First-principles data

| Compound | Symmetry | Theory | Volume [Å³ per atom] | measured |
|---|---|---|---|---|
| TlGaAlP3 | Imm2 | PBE | 23.1 | - |
| barium dichloride (BaCl2) | Pnma, no. 62 | PET-OMAD-S (machine-learned potential) | 28.4 | volume = 29.24 Å³/atom (diffraction) |
| dicopper oxide (Cu2O) | Pn-3m, no. 224 | rigid-ion Morse (force field) | 13.0 | volume = 12.97 Å³/atom (diffraction) |
| Al2InO6Y | R32, no. 155 | MACE-MPA-0 (machine-learned potential) | 10.4 | - |
| TiWO5 | Pmn21 | MACE-MPA-0 (machine-learned potential) | 13.7 | - |
| cubic diamond (carbon) | - | PBE | 5.8 | volume = 5.67 Å³/atom (diffraction) |
| Hf2N6W3Zr | P3, no. 143 | PBE | 11.7 | - |
| HfO4Sn | I41md, no. 109 | PBE | 12.7 | - |
| LiMg2 | P-3m1 | PBEsol | 21.7 | - |
| 3R-indium zinc sulfide | - | LDA | 22.0 | volume = 22.65 Å³/atom (diffraction) |
| C5Ta3W3 | Cm, no. 8 | PET-OMAD-S (machine-learned potential) | 11.2 | - |
| SSn2Te | P4/mmm, no. 123 | r2SCAN | 28.6 | - |